At the PBE level, Lu2VW2Si4 (P21/c) shows a shear modulus of 103 GPa and a Young modulus of 256 GPa. At the r2SCAN+U level, Mn3Al8O18 (P2/c) shows a shear modulus of 152 GPa and a Young modulus of 377 GPa. According to r2SCAN, LiCuBe (P4/nmm) has a shear modulus of 23 GPa and a Young modulus of 60 GPa. According to r2SCAN, Li2Si2O5 (C2/c) has a shear modulus of 53 GPa and a Young modulus of 132 GPa. In the lab, Li2Si2O5 (Ccc2) shows a Young's modulus of 122 GPa (polycrystal, 295 K, ultrasonic resonance). In the lab, Li2Si2O5 (amorphous) shows a shear modulus of 30 GPa. According to PBE, La4O4Se3 (Amm2) has a shear modulus of 30 GPa and a Young modulus of 80 GPa. At the r2SCAN level, ScW3OsB5 (Cmcm) (non-spin-polarized) shows a shear modulus of 183 GPa and a Young modulus of 460 GPa. According to r2SCAN, RbH2PO4 (P21/c) has a shear modulus of 57 GPa and a Young modulus of 145 GPa. According to r2SCAN+rVV10, RbAlGe3O8 (P42/m) has a shear modulus of 85 GPa and a Young modulus of 220 GPa. According to r2SCAN+rVV10, CaTm2O4 (Fd-3m) has a shear modulus of 51 GPa and a Young modulus of 136 GPa. At the r2SCAN level, scheelite-type AgReO4 shows a shear modulus of 13 GPa and a Young modulus of 35 GPa. According to r2SCAN, sinoite (Si2ON2) has a shear modulus of 92 GPa and a Young modulus of 208 GPa. Experimentally, it has a shear modulus of 100 GPa (ceramic, 99.6% dense) and a Young's modulus of 220 GPa (ceramic, hot-pressed). At the PBE level, TaOsSi (Pnma) shows a shear modulus of 113 GPa and a Young modulus of 297 GPa.